DFT results

GeSb2Se2Te2, sheet, biaxially strained in plane by -0.75%
functional: GGA-PBE
remark: doubtful
conduction-band effective mass: 0.14 m₀

cubic calcium titanium oxide
functional: GGA-PBE
remark: without LO-TO splitting
ω_max(Γ): 559 cm^-1

PbGe4Se3Te2 in R3m, #160, under biaxial strain of +2.4% in the (0001) plane
functional: HSEsol
calculated band gap Eg: 1.0 eV

indium aluminum oxide InAlO3 in R-3, #148
functional: HSE06@PBE
calculated band gap Eg: 4.3 eV

β-palladium hydride
functional: r²SCAN
cell volume per atom: 9 Å³ per atom
experiment: volume = 8.52 Å³/atom (diffraction)

NiAs-type CrSb in P63/mmc
functional: GGA-PBEsol
cell volume per atom: 20 Å³ per atom
experiment: volume = 19.88 Å³/atom (diffraction)

anatase (titania), under +4.5% shear between [100] and [001]
functional: GGA-PBEsol
strain energy: 3.323 meV per atom
shear component of the stress tensor: 2.093 GPa

4H-silicon carbide, under biaxial strain of +4.5% in the (0001) plane
functional: GGA-PBEsol
calculated band gap Eg: 1.7 eV
experiment: unstrained SiC (4H, P63mc): band gap = 3.26 eV (below 5 K)

wurtzite boron nitride, under biaxial strain of +3% in the (0001) plane
functional: r²SCAN
static dielectric constant ε0: 7
experiment: unstrained BN (hexagonal, P63/mmc): static permittivity = 4 (ceramic, at 1 MHz, hot-pressed)

Mn-Fe-Al compound MnFe2Al in I4/mmm, #139, +2% equibiaxial strain in (100), other strain components zero
functional: WC
net magnetic moment μ: 0.0 Bohr magnetons per atom
experiment: unstrained MnFe2Al (Fm-3m): saturation moment per atom = 0.395 μB (magnetization)

Sn3Si5 in R3m, +2% biaxial strain in the (0001) plane
functional: LDA
remark: doubtful
DOS within ~0.2 eV of EF: 0.032 states/eV per atom

MgCu2-type Pd2Ba, under biaxial strain of +1.6% in the (001) plane
functional: RPBE
strain energy: 2.180 meV per atom
average in-plane normal stress (+ tensile, − compressive): 0.951 GPa

SnSi3CGe3 in Cm, #8, under uniaxial strain of +2% in the [100] direction
functional: PET-OMAD-S+D3(BJ) (machine-learned potential)
strain energy: 2.935 meV per atom
uniaxial stress (tension positive): 2.391 GPa

wurtzite BeO in P63mc, +1.6% uniaxial strain along [0001]
functional: PET-OMAD-S+D3(BJ) (machine-learned potential)
cell volume per atom: 7 Å³ per atom
experiment: unstrained BeO (P63mc): volume = 6.90 Å³/atom (diffraction)

ZnBaPF in P4/nmm, #129
functional: GW (G0W0 from PBEsol)
calculated band gap Eg: 1.2 eV

MnCrSb2O6 in R3, #146
functional: PBE+U
cell volume per atom: 13 Å³ per atom

greenockite (cadmium sulphide)
functional: GGA-PBE
remark: doubtful
⟨ε∞⟩: 6.093
directionally averaged long-wavelength refractive index: 2.468
experiment: electronic permittivity = 5.2, refractive index = 2.529 (wurtzite)

WMo in Cmmm, on the lattice of TaMo
functional: GGA-PBEsol
average nearest-neighbor distance ⟨dNN⟩: 2.737 angstrom
⟨d⟩ from the W site to its 8 NNs: 2.771 angstrom

YZn2 in Fd-3m
functional: r²SCAN
formation enthalpy: -0.4 eV atom⁻¹
experiment: YZn2 (Imma): formation enthalpy = -143.8 kJ/mol (powder, 298 K, zinc vapour pressure by dew point)

RhCo2 in P-6m2, +2% uniaxial strain along [0001], other dimensions held
functional: GGA-PBE
average nearest-neighbor distance ⟨dNN⟩: 2.541 angstrom
shortest bond length from Rh to its first coordination sphere: 2.614 angstrom
maximum first-shell bond length around rhodium: 2.658 angstrom

Ga5InSe4S2 in Cm, #8
functional: PBE+D3(BJ)
cell parameter a: 16.03 angstrom
unit-cell parameter b: 3.766 angstrom
c-axis length: 11.82 angstrom
crystal density: 4.786 g/cm3
average nearest-neighbor distance ⟨dNN⟩: 2.432 angstrom
angle β between the conventional lattice vectors a and c: 124.9 deg

AuSbO2 in P4mm
functional: HSE06+SOC
remark: doubtful: the step to a band edge, which was taken from another method's bands, may not hold here
calculated band gap Eg: 0.9 eV

Heusler Co2MnSi, P = 5 GPa
functional: GGA-PBE
net magnetic moment μ: 1.2 Bohr magnetons per atom
experiment: Co2MnSi (Fm-3m) at ambient pressure: saturation moment per atom = 1.27 μB

Zr-Co compound ZrCo2 in Fd-3m, #227
functional: LDA
DOS within ~0.2 eV of EF: 1.159 states/eV per atom